First-principles data

| formula | symmetry | system | method | remark | result | lab value |
|---|---|---|---|---|---|---|
| rhombohedral BSiPN$_{4}$ | R3 | +4.5% biaxial strain in the (10-10) plane | HSE06+BSE | - | binding energy of the lowest direct exciton 0.765 eV; energy of the lowest bright exciton 4.876 eV; refractive index at 589 nm with excitons 2.059 | - |
| orthorhombic ScGaAl$_{3}$As$_{5}$ | Imm2 | - | r2SCAN+rVV10 | - | volume 23.7 Å³ per atom | - |
| Ga3AlAs2N2 | Cmm2 | - | r²SCAN | - | volume 16.2 Å³ per atom | - |
| trigonal Sc$_{2}$CH$_{2}$ | P$\bar{3}$m1 | on the lattice of Sc2CF2 | rVV10 | without LO-TO splitting | highest zone-center phonon 946 cm⁻¹ | - |
| MgNb2S6 | C2/m | - | PBEsol | - | mean distance from the Nb site to its 5 nearest neighbours 2.372 Å | - |
| hcp Ag | P6$_{3}$/mmc | - | PBEsol | - | volume 16.7 Å³ per atom | volume 17.81 Å³/atom (diffraction) |
| monoclinic CsVS$_{2}$ | C2/c | -3% uniaxial strain along [010] | HSE06 | - | largest spin moment on one atom 0.015 μB | - |
| monoclinic SrSnHgO$_{2}$Br$_{2}$ | Cm | - | PBEsol | - | bulk modulus 39 GPa | - |
| orthorhombic ordered In$_{0.5}$AlGa$_{0.5}$PBi | Amm2 | - | r²SCAN | - | density of states within about 0.4 eV of the Fermi level 0.064 states/eV per atom; highest zone-centre vibration of the computed cell 370.3 cm⁻¹; energy of mixing from InGa3P2Bi2 and InAl3P2Bi2 in the Amm2 structure 1.668 meV/atom | - |
| monoclinic NaYAs$_{2}$O$_{7}$ | C2 | -2% uniaxial strain along [100] | r²SCAN | - | lowest optical phonon at the zone centre (negative if imaginary) 43.12 cm⁻¹; mean electronic relative permittivity 2.906; long-wavelength refractive index (mean over directions) 1.705 | - |
| hexagonal ZrPdIn | P6$_{3}$/mmc | - | HSE06 | - | volume 18.9 Å³ per atom | - |
| monoclinic ordered CaCu$_{2}$Te$_{1.5}$Se$_{0.5}$ | Cm | - | MVS | - | theoretical band gap 1.54 eV | - |
| orthorhombic Ti$_{4}$LiCu | Cmmm | - | r²SCAN | without LO-TO splitting | highest zone-center phonon 467 cm⁻¹ | - |
| orthorhombic Sr$_{2}$MgSe$_{3}$ | Immm | - | HSE06 | - | formation energy -1.90 eV per atom | - |
| hexagonal In$_{2}$O$_{3}$ | P6$_{3}$/mmc | - | DD-PBE0 | - | theoretical smallest direct gap 3.120 eV | In2O3 (Ia-3): band gap 2.93 eV (single crystal, photoelectron spectroscopy) |
| Rb3LaCl6 | C2/m | - | HSE06 | - | theoretical band gap 6.36 eV | - |
| K4Pd2S3O3 | Cm | - | r²SCAN | - | formation energy -0.81 eV per atom | - |
| Zr4ZnSn | I422 | - | r²SCAN | - | phonon-limited resistivity at 300 K 61.1 μΩ cm | - |
| Ruddlesden-Popper Ba2SnO4 | I4/mmm | -1% uniaxial strain along [110] | r²SCAN | - | volume 16.4 Å³ per atom | unstrained Ba2SnO4 (I4/mmm): volume 16.17 Å³/atom (diffraction) |
| monoclinic Sr$_{2}$MgAl$_{3}$ | Cm | - | HSE06 | - | density of states within about 0.4 eV of the Fermi level 0.374 states/eV per atom | - |
| monoclinic TiGeSi | C2/m | - | HISS | - | density of states within about 0.2 eV of the Fermi level 0.340 states/eV per atom | - |
| monoclinic AgAu$_{2}$ | C2/m | - | PBEsol | without LO-TO splitting | highest zone-center phonon 161 cm⁻¹ | - |
| orthorhombic ordered AlAs$_{0.25}$Sb$_{0.75}$ | Amm2 | - | r²SCAN | - | formation energy -0.32 eV per atom | - |
| orthorhombic TiRh$_{5}$ | Cmmm | -2% uniaxial strain along [001] | HSE06 | without LO-TO splitting | highest zone-center phonon 272 cm⁻¹ | - |
| K2NaRhH6 | P-3m1 | - | PBEsol | - | formation energy -0.37 eV per atom | - |
| cubic MoCd$_{4}$ | Im$\bar{3}$m | - | r²SCAN | - | formation energy 0.59 eV per atom | - |
| monoclinic CuGaSeS | Cc | - | HSEsol | - | bulk modulus 80 GPa | - |
| rhombohedral Nb$_{3}$SeS$_{5}$ | R3 | - | HSE06+D3(BJ) | - | formation energy -1.17 eV per atom | - |
| tetragonal ordered HgSn$_{0.5}$Ge$_{0.5}$As$_{2}$ | I$\bar{4}$2m | - | r²SCAN | - | density of states within about 0.4 eV of the Fermi level 0.150 states/eV per atom; highest zone-centre vibration of the computed cell 251.7 cm⁻¹ | - |
| tetragonal InTlS$_{2}$ | I4/mcm | - | SCAN+rVV10 | doubtful: it includes the strain energy of another functional's geometry | formation energy -0.24 eV per atom | - |
| tetragonal Zr$_{2}$PdP$_{3}$ | P$\bar{4}$m2 | - | PET-MAD-S 1.6 (machine-learned potential) | - | bulk modulus 125 GPa | - |
| tetragonal GeSi$_{2}$ | I4$_{1}$/amd | -2% uniaxial strain along [100] | sX-LDA | - | theoretical smallest direct gap 0.655 eV | - |